DFT results

Within DFT-r2SCAN, Sb1 Tc1 Zr1 (I4/mmm, tetragonal) is found to have a volume of 20.5 Å³/atom.
Ba4 Ga3 Pd1 (Pmm2, orthorhombic) was studied in DFT-r2SCAN, where its volume equals 34.0 Å³/atom.
O3 Rb3 Tc1 (Cmcm, orthorhombic) was studied in DFT-r2SCAN, where its volume equals 23.1 Å³/atom.
Within r2SCAN+rVV10, I6 In1 K3 Tl2 (C2/m, monoclinic) is found to have a volume of 42.6 Å³/atom.
Fe3 Ir2 Pd1 (P4/mmm, tetragonal) was studied in DFT-r2SCAN, where its volume equals 13.5 Å³/atom.
Within DFT-r2SCAN, Co4 Sc3 Ta1 (P4/mmm, tetragonal) is found to have a volume of 15.3 Å³/atom.
Within DFT-r2SCAN, B1 Mg2 Pt6 (Fm$\bar{3}$m, cubic) is found to have a volume of 14.7 Å³/atom.
Within DFT-r2SCAN, In7 Pt4 Y3 (C2/m, monoclinic) is found to have a volume of 21.8 Å³/atom.
Within r2SCAN+U, Cu3 In2 O16 P4 (P2$_{1}$/c, monoclinic) is found to have a volume of 11.8 Å³/atom. As measured, it has a volume of 11.76 Å³/atom (diffraction).
Pu1 Se4 Tl1 (P4/nbm, tetragonal) was studied in r2SCAN+rVV10, where its volume equals 27.1 Å³/atom.
Within r2SCAN+rVV10, B12 H12 Zn1 (P$\bar{1}$, triclinic) is found to have a volume of 9.0 Å³/atom.
Pt1 Sn2 (Pnnm, orthorhombic) was studied in DFT-r2SCAN, where its volume equals 23.6 Å³/atom. Experimentally, Pt1 Sn2 (Fm-3m) has a volume of 22.19 Å³/atom (diffraction).
Within DFT-r2SCAN, Cs1 Pd1 Pu2 S4 (Cmcm, orthorhombic) is found to have a volume of 25.6 Å³/atom.
Na1 S6 Sn2 U1 (R3, rhombohedral) was studied in r2SCAN+rVV10, where its volume equals 24.9 Å³/atom.
Pd3 Rh3 Ti2 (Pmmm, orthorhombic) was studied in DFT-r2SCAN, where its volume equals 14.3 Å³/atom.
KBaAu3H6 (R3) was studied in DFT-r2SCAN, where its volume equals 22.4 Å³/atom.